Computed values

r2SCAN+rVV10 gives Zr$_{2}$IBr$_{5}$ [Amm2, No. 38] a theoretical minimum vertical gap between the valence and conduction bands of 0.41 eV.
hybrid DFT (HSE06) predicts that Li$_{2}$Pt(OH)$_{6}$ [R$\bar{3}$, No. 148] has a theoretical minimum vertical gap between the valence and conduction bands of 4.74 eV.
PBE0 predicts that PbCd$_{2}$F$_{6}$ [Immm, No. 71] has a theoretical minimum vertical gap between the valence and conduction bands of 6.20 eV, a density of 6.92 g/cm^3 and an E$_{hull}$ (compound itself excluded from the hull) of 19 meV atom⁻¹.
DFT (PBE) gives Cs$_{5}$NaS$_{2}$ [I4/mcm, No. 140] a theoretical minimum vertical gap between the valence and conduction bands of 0.62 eV.
hybrid DFT (HSE06) predicts that chalcostibite CuSbS2 [Pnma] has a theoretical minimum vertical gap between the valence and conduction bands of 1.60 eV. Experiment gives CuSbS2 (Pnma) a smallest direct gap of 1.45 eV (powder, diffuse reflectance).
r2SCAN+rVV10 predicts that LiVF$_{3}$ [Pnc2, No. 30] has a theoretical minimum vertical gap between the valence and conduction bands of 2.96 eV.
hybrid DFT (HSE06) gives δ-TaON a theoretical minimum vertical gap between the valence and conduction bands of 3.06 eV. As measured, TaON (C2/m) has a smallest direct gap of 2.59 eV (powder, optical).
r2SCAN+U predicts that Pb$_{2}$V$_{5}$O$_{8}$(PO$_{4}$)$_{3}$ [P1, No. 1] has a theoretical minimum vertical gap between the valence and conduction bands of 1.34 eV.
hybrid DFT (HSE06) predicts that ZrOCl$_{2}$ [P6$_{3}$/mmc, No. 194] has a theoretical minimum vertical gap between the valence and conduction bands of 3.83 eV.
hybrid DFT (HSE06) gives VReO$_{6}$ [P1, No. 1] a theoretical minimum vertical gap between the valence and conduction bands of 2.16 eV.
DFT (r2SCAN) gives BaBOF$_{3}$ [P2$_{1}$/c, No. 14] a theoretical minimum vertical gap between the valence and conduction bands of 8.17 eV.
DFT (r2SCAN) predicts that RbCuF$_{3}$ [Pbam, No. 55] has a theoretical minimum vertical gap between the valence and conduction bands of 0.88 eV.